DFT results

With rVV10, we obtain for PtS2Cl2 [C2/m] (uniaxial strain ∥ [010]: +0.8%) (remark: without LO-TO splitting) a top optical phonon of 415 cm⁻¹. Calculations on Sc2ZnGeO6 [R3] with HSE06 hybrid DFT (remark: without LO-TO splitting) yield a top optical phonon of 682 cm⁻¹. With rVV10, we obtain for 3R-zinc indium sulfide (+0.5% (0001) biaxial strain) (remark: without LO-TO splitting) a top optical phonon of 339 cm⁻¹. Calculations on Ag2InGaS4 [I-4] with r2SCAN meta-GGA (remark: without LO-TO splitting) yield a top optical phonon of 343 cm⁻¹. With r2SCAN meta-GGA, we obtain for BaSrHgAs2 [Cmc21] (on the lattice of BaSrHgP2) (remark: without LO-TO splitting) a top optical phonon of 185 cm⁻¹. With r2SCAN meta-GGA, we obtain for RbAlC2O6 [R-3] (remark: without LO-TO splitting) a top optical phonon of 1451 cm⁻¹. Calculations on δ-NbNi3 (uniaxial strain ∥ [010]: +2%) with PET-OMAD-S (machine-learned potential) (remark: without LO-TO splitting) yield a top optical phonon of 268 cm⁻¹. Calculations on RhAs (rhodium monoarsenide) [P6_3/mmc] with HISS (remark: without LO-TO splitting) yield a top optical phonon of 240 cm⁻¹. Calculations on RuO4 (ruthenium tetroxide) [I-42m] (pressure: 6 GPa) with rVV10 (remark: without LO-TO splitting) yield a top optical phonon of 916 cm⁻¹. Calculations on HfTiNbAu [P4mm] with PET-OMat-S (machine-learned potential) (remark: without LO-TO splitting) yield a top optical phonon of 243 cm⁻¹. Calculations on KAsF6 [R-3] with DFT (PBEsol) (remark: without LO-TO splitting) yield a top optical phonon of 668 cm⁻¹. Measurements on unstrained BN (hexagonal, AA' stacking, P63/mmc) find a highest zone-centre phonon of 1366 cm⁻¹ (Raman spectroscopy). Calculations on w-boron nitride [P6_3mc] (+2.25% shear, axes [11-20] and [1-100]) with HSE06 hybrid DFT (remark: without LO-TO splitting) yield a top optical phonon of 1157 cm⁻¹. Calculations on Ag2CuZn [C2/m] with r2SCAN meta-GGA (remark: without LO-TO splitting) yield a top optical phonon of 201 cm⁻¹. With HSE06 hybrid DFT, we obtain for NbAl3 (niobium trialuminide) [Pm-3m] (remark: without LO-TO splitting) a top optical phonon of 349 cm⁻¹. Calculations on AgCu5 [P4/mmm] (uniaxial strain ∥ [110]: -0.75%) with r2SCAN meta-GGA (remark: doubtful: the k-mesh, or the interpolation on it, may be too coarse; without LO-TO splitting) yield a top optical phonon of 246 cm⁻¹. With r2SCAN meta-GGA, we obtain for CsTlIn2I4 [P2/m] (+1% uniaxial deformation along [010], cell otherwise fixed) (remark: without LO-TO splitting) a top optical phonon of 77 cm⁻¹.